triclinic Mo2Ag2O7 by LDA => lattice constant a 6.009 Å, lattice parameter b 7.316 Å, unit-cell parameter c 7.451 Å, α 112.24 degrees, beta 92.14 degrees, interaxial angle gamma 113.68 degrees; vs observed: a = 6.095, b = 7.501, c = 7.681 Å (single crystal, single-crystal XRD, on the paper's own axes)
full-Heusler GaFeCo2 by RPBE => magnetic moment per atom 1.26 Bohr magnetons per atom; vs observed: saturation moment per atom 1.3 μB (low temperature compared to Tc, SQUID magnetometry)
orthorhombic PbCsBr3 (space group #62) by PBEsol => lattice constant a 8.394 Å, lattice parameter b 11.648 Å, unit-cell parameter c 7.971 Å; vs observed: a = 5.874 Å (perovskite, on the paper's own axes)
CuSe3Br (space group #53) by revTPSS => formation energy from the elements -0.09 eV per atom
V2NaO4 (space group #15) by PBEsol => calculated bandgap energy 0.19 eV
B1 CaS by BEEF-vdW => lattice constant a 5.741 Å; vs observed: a = 5.68 Å (cF8)
marcasite RuP2 by MS2 => cell volume per atom 14.5 Å^3/atom; vs observed: volume 14.42 Å³/atom (diffraction)
GdPd3 (space group Pm-3m) by PBE0 => magnetic moment per atom 1.77 Bohr magnetons per atom; vs observed: saturation moment per atom 1.75 μB (cubic AuCu3 type, 1.8 K, isothermal magnetisation)
Rb2CuVS4 (space group Fddd) by r2SCAN+D4 => lattice constant a 5.412 Å, lattice parameter b 13.312 Å, unit-cell parameter c 23.358 Å; vs observed: a = 5.448, b = 13.31, c = 23.431 Å (293 K, diffraction, on the paper's own axes)
spinel Cr2HgSe4 by rev-vdW-DF2 => formation energy from the elements -0.41 eV per atom
inverse spinel Fe3O4 by r2SCAN+U (remark: with HSE06's ε∞) => maximum Gamma-point phonon wavenumber with the LO-TO correction 688 cm^-1
ScAlO3 perovskite (space group Pnma) by PBE+D3 => cell volume per atom 9.3 Å^3/atom; vs observed: volume 9.30 Å³/atom (283 K, diffraction)
SnBaS2 (space group #14) by optB88-vdW => lattice constant a 6.138 Å, lattice parameter b 12.260 Å, unit-cell parameter c 6.282 Å, beta 96.17 degrees; vs observed: a = 6.092, b = 12.162, c = 6.246 Å (monoclinic, P21/c setting, powder XRD, on the paper's own axes)
Be12Ti (space group #139) by LDA => lattice constant a 7.206 Å, unit-cell parameter c 4.084 Å; vs observed: a = 7.35, c = 4.19 Å (D2b, alternative cell to larger D2a cell)
pyrophanite (TiMnO3) (space group #148) by r2SCAN0 => lattice constant a 5.107 Å, unit-cell parameter c 14.226 Å; vs observed: a = 5.155, c = 14.18 Å (pyrophanite, ilmenite type, 298 K, X-ray diffraction)
Ru2TiGe (space group Fm-3m) by SCAN => cell volume per atom 13.6 Å^3/atom
CsCl-type AlIr by r2SCAN => cell volume per atom 13.4 Å^3/atom
Ti2Na2As2O (space group #139) by rVV10 => magnetic moment per atom 0.07 Bohr magnetons per atom
rock-salt SrO (space group Fm-3m) by PET-OMAD, Reuss's bound at 300 K, on a structure that the potential relaxed and DFT didn't => bulk modulus B 85 GPa; vs observed: bulk modulus 89.28 GPa (298 K, isothermal)
PdCs2Se8 (space group #142) by BLYP => formation energy from the elements -0.53 eV per atom
ZB InAs by PBE0 => Debye temperature 256 K; vs observed: Debye temperature 249 K (bulk value)
Li2SO4·H2O (space group #4) by HSE06 => calculated minimum direct band gap 7.58 eV
full-Heusler GaVMn2 by r2SCAN+rVV10 => energy required to separate the solid into free neutral atoms 4.05 eV per atom
inverse spinel Fe2NiO4 (space group #74) by revPBE+D3 (remark: D3 may have made this false) => magnetic moment per atom 0.28 Bohr magnetons per atom; vs observed: Fe2NiO4 (inverse spinel, Fd-3m): saturation moment per atom 0.343 μB (0 K)